In4Al2P5As (space group P3m1), -1.6% biaxial strain in the (0001) plane by HSE => V/N 23.7 Å^3/atom
tetragonal Nb2Fe3 (space group I4/mmm, tetragonal) by GGA-PBEsol => V/N 13.4 Å^3/atom
BaLaCuS2Se (space group Cmcm) by r²SCAN => V/N 26.7 Å^3/atom
orthorhombic Co3Fe3Cu2 (space group Cmmm, orthorhombic) by r²SCAN => V/N 11.4 Å^3/atom
Ni2Ga2Se5 (space group P-3m1) by r2SCAN+rVV10 => V/N 20.3 Å^3/atom
orthorhombic TiNb (space group Pmmn, orthorhombic) by GGA-PBEsol => V/N 17.0 Å^3/atom
tetragonal Nb5Mo3 (space group P4/mmm, tetragonal) by PET-OMat-S (machine-learned potential) => V/N 17.3 Å^3/atom
KNbO3 (space group Pm-3m) by AFQMC => V/N 12.6 Å^3/atom [lab value: KNbO3 (P4mm): volume = 12.98 Å³/atom (diffraction)]
orthorhombic BaCdCu4O6 (space group Pmm2, orthorhombic) by SevenNet-0 (machine-learned potential) => V/N 14.0 Å^3/atom
orthorhombic Ta2PdPtGe2 (space group Pmc21, orthorhombic) by GGA-PBEsol => V/N 15.6 Å^3/atom
trigonal ordered Hf0.8Zr0.2S1.6Te0.4 (space group P3m1, trigonal) by r2SCAN+rVV10 => V/N 24.0 Å^3/atom
hexagonal MgYCu2 (space group P63/mmc, hexagonal), at a pressure of 10 GPa by r²SCAN => V/N 16.7 Å^3/atom
hexagonal ZrPdGe (space group P63mc, hexagonal) by HSE => V/N 17.6 Å^3/atom
orthorhombic Ru2CoNiAl4 (space group Immm, orthorhombic) by GGA-PBEsol => V/N 12.4 Å^3/atom
trigonal W3NbAl2N2 (space group P3m1, trigonal) by GGA-PBEsol => V/N 12.9 Å^3/atom
Cr3Si-type V3Pt by MEAM (force field) => V/N 14.0 Å^3/atom [lab value: volume = 13.89 Å³/atom (diffraction)]